With optB86b-vdW, we obtain for an Ir_Rh center in a sheet of RhSbS₃ (1 in 8) (remark: doubtful: it includes the strain energy of another functional's geometry) a substitution energy E_sub of 0.4 eV. With optB88-vdW, we obtain for a Cr_Ge center in half-Heusler TiPtGe in F-43m (1 in 8) a substitution energy E_sub of 3.2 eV. Calculations on the (0 0 1) surface plane of Ir₆CoGa₅ in Immm (12.7 Å film) with DFT (PBEsol) yield an average DOS within approximately ±0.2 eV of the Fermi level of 0.790 states/eV per atom, a spin polarization near EF of -29.10 % and a maximum local spin moment of 1.439 Bohr magnetons. With DD-RSH-CAM, we obtain for ordered In₀.₅Al₀.₅P in Pmm2 a calculated largest energy gap near the Fermi level of 2.437 eV and a calculated electronic gap between occupied and empty levels of 2.437 eV. Experiment gives In0.5Al0.5P (zincblende random alloy, F-43m) a smallest direct gap of 2.6 eV (film, low-temperature optical absorption). With DFT (r2SCAN), we obtain for a N_O center (site 1 of 2) in Nb₄O₅ in P4₂/nmc (2.5% N) a length of lattice vector a of 6.659 Å, a cell parameter along the c axis of 4.810 Å, a mean distance between the dopant and its 4 nearest neighbours of 2.134 Å and a relative change in mean atomic volume of -0.092 %. Calculations on the (1 1 0) surface plane of Fe₅Co₃PdNi in P4mm (7.6 Å film) with HISS yield an average DOS within approximately ±0.2 eV of the Fermi level of 0.176 states/eV per atom and a maximum local spin moment of 3.513 Bohr magnetons. With DFT (r2SCAN), we obtain for an Oᵢ× center in Ti₃Cu₂O in P4₁32 (24-atom cell) an average DOS within approximately ±0.4 eV of the Fermi level of 0.803 states/eV per atom. With mBEEF, we obtain for a Fᵢ× center in SrTiF₅ in C2/c (28-atom cell, from the pure elements) (remark: doubtful: it includes the strain energy of another functional's geometry) a ΔEf of -3.4 eV. With DFT (r2SCAN), we obtain for a Nb_Pt× center in Nb₆VPt in I4/mmm (32-atom cell) an average nearest-neighbor outward relaxation at the defect site of -0.005 Å and a largest host-atom relaxation distance of 0.027 Å. With DFT (PBEsol), we obtain for the (100) surface of Tb2Co2Al in Immm (6.0 Å film) an electron work function of 3.4 eV. Calculations on W₆PdIr in Pm-3 with hybrid DFT (HSE06) yield an average volume per atom of 15 A^3/atom. Calculations on Mg₃Ag₄Al in I4/mmm with r²SCAN+SOC yield an average DOS within approximately ±0.4 eV of the Fermi level of 0.222 states/eV per atom. With hybrid DFT (HSE06), we obtain for a Sn_Ga center (next to 3 Cu and 3 Ni) in Zr₂Ni₃CuGa₂ in P3m1 (1 in 8) an average DOS within approximately ±0.4 eV of the Fermi level of 0.410 states/eV per atom. Calculations on ordered Ta₀.₂Nb₀.₈Ru in P4/m with hybrid DFT (HSE06) (remark: doubtful: it includes the strain energy of another functional's geometry) yield an enthalpy of formation of -0.4 eV atom⁻¹. Calculations on the (100) surface of MgAgCu2 in I4/mmm (3.8 Å film) with DFT (PBEsol) yield a surface energy per unit area of 1.2 J m-2. Calculations on Cd₃S₂Se in Cc with PET-MAD-S 1.6 (machine-learned potential) yield an average volume per atom of 26 A^3/atom. Calculations on O substituting for N (site 3 of 8) in TaNbN2 in P3m1 (12.5% O) with hybrid DFT (HSE06) yield an average DOS within approximately ±0.4 eV of the Fermi level of 0.199 states/eV per atom. With MACE-MPA-0 (machine-learned potential), we obtain for a Ni_Pt center in A15 Mo₃Pt in Pm-3n (1 in 8) a substitution energy E_sub of 0.8 eV. Calculations on Rh2Pt in I4/mmm with LDA (VWN) yield a calculated band-gap energy of 0.0 eV. Calculations on a V_Al× center (13-fold site) in Ir₃PtAl₄ in P4/mmm (32-atom cell) with DFT (PBEsol) yield an average DOS within approximately ±0.4 eV of the Fermi level of 0.261 states/eV per atom. Calculations on CdZn₂O₃ in Cmc2₁ with DFT (PBEsol) (remark: doubtful: the gap is so narrow that the bands may be inverted) yield a reciprocal of the direction-averaged inverse hole effective mass of 0.172 mₑ. With rSCAN, we obtain for ordered Al₀.₇₅Ga₀.₂₅Sb₀.₅As₀.₅ in Cmm2 (remark: doubtful: it includes the strain energy of another functional's geometry) an E_mix (ref. Al₃GaSb₄ and Al₃GaAs₄, both P-43m) of 36.76 meV per atom. Calculations on Se substituting for I in a sheet of La2GeI2 (1 in 14) with DFT (r2SCAN) (remark: doubtful) yield an electron work function of 5.0 eV. With hybrid DFT (HSE06), we obtain for SnGeZrF₈ in Cm (remark: doubtful: it includes the strain energy of another functional's geometry) an enthalpy of formation of -3.0 eV atom⁻¹. With OFR2, we obtain for a V_Pd× center (site 1 of 4) in CaMg₂Pd₉ in P4/mmm (24-atom cell, from the pure elements) (remark: doubtful: it includes the strain energy of another functional's geometry) a ΔEf of 1.0 eV. Calculations on the (100) surface of KNaLaNbO5 in P4/nmm (8.6 Å film) with MS0 yield an ionisation energy of 4.2 eV. Calculations on Ni₂BiSbO₈ in Imm2 with DFT (r2SCAN) yield a calculated band-gap energy of 0.0 eV. With hybrid DFT (HSE06), we obtain for a V_Al× center (next to 6 Al, 6 Pt and 1 Rh) in RhPt₃Al₄ in R3 (32-atom cell, from the pure elements) (remark: doubtful: it includes the strain energy of another functional's geometry) a ΔEf of 3.3 eV. Calculations on HfSbTe in C2/m with DFT (PBEsol) yield an average DOS within approximately ±0.4 eV of the Fermi level of 0.200 states/eV per atom. With hybrid DFT (HSE06), we obtain for NbW₃Ni₄Ge₄ in Pm an average DOS within approximately ±0.4 eV of the Fermi level of 0.296 states/eV per atom and an E_mix (ref. NbNiGe and WNiGe, both Pnma) of -11.30 meV per atom. Calculations on the (10-10) surface plane of Cs₂SrMnBr₆ in P-3m1 (20.0 Å film) with SOGGA (remark: doubtful: it includes the strain energy of another functional's geometry) yield a surface energy per unit area of 0.1 J m-2. With DFT (r2SCAN), we obtain for MgHg₂S₃ in Cmc2₁ a reciprocal of the direction-averaged inverse hole effective mass of 0.395 mₑ, a VRH shear modulus G of 16.65 GPa, a VRH-averaged elastic modulus E of 45.63 GPa, a Hill-averaged Poisson ratio of 0.370, a longitudinal sound velocity vl (polycrystalline) of 3.733 km s⁻¹ and a transverse elastic wave velocity in the polycrystal of 1.693 km s⁻¹.